Simulation summary

RPBE run on AuFOPb in P4/nmm (remark: doubtful) finished: density of states within about 0.2 eV of the Fermi level = 0.146 states/eV per atom
SevenNet-l3i5 (machine-learned potential) run on Hf2LaNaO6 in I-42m finished: volume = 13.5 Å³ per atom
DFT-PBEsol run on o-HfO2 in Pca21, -2.4% uniaxial strain along [010], other dimensions held finished: energy relative to the unstrained cell = 8.030 meV/atom, uniaxial stress, positive in tension = -9.844 GPa
DFT-PBEsol run on AlF6LiZn in P312 (remark: doubtful) finished: elastic constant C12 = 66.04 GPa, Poisson's ratio (Hill average) = 0.289, longitudinal speed of sound in a polycrystal = 6.393 km/s
MACE-MPA-0 (machine-learned potential) run on HgMg2O4Zn in Amm2 finished: volume = 14.3 Å³ per atom
DFT-PBEsol run on Al4O7Sr in C2/c, -1.2% uniaxial strain along [100] finished: longest distance from O to its first shell of neighbours = 1.815 Å, mean transverse strain = 0.330 %
GFN1-xTB (tight binding) run on SnSi4C5 in P3m1, +1.5% biaxial strain in the (0001) plane finished: hole mass (harmonic mean over directions) = 1.273 m_e, energy relative to the unstrained cell = 7.798 meV/atom, mean in-plane stress, positive in tension = 6.970 GPa
DFT-PBE run on MnP-type FeP, +1.12% shear strain between [010] and [001] finished: theoretical band gap = 0.00 eV
DFT-PBEsol run on PbSi2N4 in I-42d (remark: doubtful) finished: hole mass (harmonic mean over directions) = 2.226 m_e
MS2 run on PbSb2O6-type SrSb2O6 in P-31m finished: theoretical smallest direct gap = 3.678 eV
optB88-vdW run on CaCuP in P63/mmc, -1% biaxial strain in the (0001) plane finished: theoretical band gap = 0.00 eV [experimental value: CaCuP (hexagonal, planar Cu-P sheets, P63/mmc): band gap = 0.9 eV (film, optical transmission and reflection)]
DFT-PBE run on B2 FeTi finished: volume = 12.8 Å³ per atom [experimental value: volume = 13.18 Å³/atom (diffraction)]
PET-MAD-S 1.6 (machine-learned potential) run on Al2In in P-3m1 finished: shear modulus (Hill average) = 11.39 GPa, Young's modulus (Hill average) = 32.30 GPa, elastic constant C11 = 84.20 GPa, elastic constant C12 = 60.15 GPa, elastic constant C13 = 52.33 GPa, elastic constant C33 = 95.20 GPa
DFT-PBEsol run on C2SiTi in P3m1, on the lattice of HfSiC2 finished: mean distance to the nearest neighbour = 2.005 Å, mean distance from the Ti site to its 4 nearest neighbours = 2.076 Å
DFT-PBEsol run on Co5Fe7Ni2 in P2/m, +2% biaxial strain in the (001) plane finished: density of states within about 0.4 eV of the Fermi level = 0.940 states/eV per atom, spin polarisation near the Fermi level = -65.11 %, largest spin moment on one atom = 2.728 μB, mean in-plane stress, positive in tension = 5.642 GPa
DFT-PBEsol run on C3Ta2V in Immm finished: volume = 10.4 Å³ per atom